DFT results

crystal & symmetry & system & method & remark & result & experiment \\
\hline
zabuyelite (Li2CO3) & - & - & DFT (PBE) & - & lattice constant a 8.372 Å; lattice constant b 5.016 Å; lattice constant c 6.320 Å; density 2.025 g/cm³; mean distance to the nearest neighbour 1.500 Å; β of the conventional cell 114.1 ° & a = 8.345, b = 4.975, c = 6.16 Å (4 K, neutron powder diffraction, on the paper's own axes), density = 2.11 g/cm³ (273 K) \\
ordered Hf0.6Ti0.4N & C2/m & P_N center (site 1 of 3), 1 in 15 & DFT (r2SCAN) & doubtful: it includes the strain energy of another functional's geometry & substitution energy 3.33 eV & - \\
wurtzite CdSe & P63mc & - & HSE06@PBE & - & computed smallest direct gap 1.435 eV & band gap = 1.73 eV (wurtzite, at Γ) \\
Al2BP3 & I-4m2 & (100) surface, 7.2 Å film & PET-OMAD-S (machine-learned potential) & - & surface energy 1.01 J/m2 & - \\
alpha-TiCl3 & - & Cd_Ti center, 12.5% Cd & PBE+D3(BJ) & - & lattice constant a 6.051 Å; lattice constant c 17.64 Å; mean distance from the doped site to its 6 nearest neighbours 2.610 Å; change in volume per atom 3.396 % & - \\
ordered Sn0.75Ge0.25S1.5Se0.5 & P1 & - & DFT (PBEsol) & - & volume 27.5 Å³/atom & - \\
In2Al3P4As & Imm2 & (100) surface, 6.0 Å film & DFT (PBEsol) & - & mean distance to the nearest neighbour 2.398 Å; distance between the film's outermost nuclei 4.581 Å; shortest distance between two atoms 2.323 Å & - \\
NbMo2 & Fmmm & (100) surface, 4.8 Å film & DFT (PBEsol) & - & surface energy 3.38 J/m2 & - \\
Nb & - & (110) facet, 9.4 Å film & DFT (PBE) & - & surface energy 2.08 J/m2 & Nb (Im-3m): mean surface energy = 2.21 J/m² (at melting point, in vacuum, zero creep) \\
BiSb3Se6 & R3m & - & revTPSS & doubtful: it includes the strain energy of another functional's geometry & formation energy -0.30 eV/atom & - \\
intermetallic PtHgSn & F-43m & - & PET-OMat-S (machine-learned potential) & - & volume 23.3 Å³/atom & - \\
intermetallic MgZrRuGa & F-43m & Sc_Zr center, 1 in 8 & DFT (PBE) & - & density of states within about 0.4 eV of the Fermi level 0.585 states/eV per atom & - \\
fluorite-type CoSi2 & Fm-3m & (111) surface, 12.3 Å film & DFT (PBEsol) & - & surface energy 1.72 J/m2 & - \\
ZrSSe & P3m1 & neutral S vacancy, 27-atom cell & DFT (LDA) & - & net spin moment of the cell 0.000 μB; largest spin moment on one atom 0.000 μB & - \\
ScAl3N4 & Pm-3m & - & DFT (LDA) & - & highest zone-centre vibration of the computed cell 722.1 cm⁻¹; energy of mixing from ScN and AlN in the Fm-3m structure 169.9 meV/atom & - \\
AlGa2B2P5 & R3m & (11-20) facet, 5.4 Å film & PBE+D3(BJ) & doubtful: it includes the strain energy of another functional's geometry & surface energy 1.01 J/m2 & - \\
PtNiSi2 & Pmc21 & (010) surface, 5.8 Å film & DFT (PBEsol) & - & surface energy 2.29 J/m2 & - \\
HfSSe & - & neutral Se vacancy in a sheet, 36-atom cell & WC & doubtful & net spin moment of the cell 0.366 μB; largest spin moment on one atom 0.028 μB & - \\
yttrium scandium nitride YSc5N6 & C2/m & (100) facet, 6.9 Å film & DFT (r2SCAN) & - & electron affinity 3.27 eV & - \\
CO2 & P3_121 & (0001) facet, 4.6 Å film & DFT (r2SCAN) & doubtful: it includes the strain energy of another functional's geometry & surface energy -0.82 J/m2 & - \\
CdNi2O4 & Fd-3m & - & SevenNet-0 (machine-learned potential) & - & volume 11.6 Å³/atom & - \\
ordered SbCl1.5I1.5 & P31m & - & PBE+D3(BJ) & - & bulk modulus 11 GPa & - \\
Zn2MgAs2P4 & P-42m & - & PET-MAD-S 1.6 (machine-learned potential) & doubtful: the cell and its end members may not have kept one structure & energy of mixing from Mg3As2P4 and Zn3As2P4 in the P-43m structure 4.534 meV/atom & - \\
TaWGe2Si2 & C2/m & (100) surface, 4.1 Å film & DFT (PBEsol) & doubtful: it includes the strain energy of another functional's geometry & surface energy 1.86 J/m2 & - \\
ordered Ga0.5Al0.5As & Cm & (010) facet, 10.1 Å film & MS2 & - & electron affinity 4.42 eV & - \\
ordered Zn0.5Cd0.5SiBi2 & I-4 & - & r2SCAN+SOC & doubtful: it includes the strain energy of another functional's geometry & energy of mixing from CdSiBi2 and ZnSiBi2 in the I-42d structure 5.656 meV/atom & - \\
merenskyite (PdTe2) & - & - & DFT (r2SCAN) & doubtful & mean Fermi velocity 6.507 10⁵ m/s & - \\
3R-MoS2 & R3m & sheet, 3 layers & RPBE & doubtful & electron affinity 4.08 eV & MoS2 (P63/mmc): electron affinity = 4 eV \\
iron silicide FeSi & - & (001) film, about 9 Å thick, with Ni for the outermost Fe & r2SCAN+rVV10 & - & electron affinity 4.64 eV & - \\
SnPN3 & Amm2 & - & DFT (PBE) & - & volume 14.1 Å³/atom & - \\
tantalum silicide TaSi2 & I4/mmm & (110) facet, 9.3 Å film & DFT (PBE) & - & mean distance to the nearest neighbour 2.663 Å; distance between the film's outermost nuclei 6.930 Å; shortest distance between two atoms 2.651 Å & - \\
Fe3Co & Immm & (010) surface, 4.0 Å film & DFT (LDA) & - & net magnetic moment 2.53 μB/atom & - \\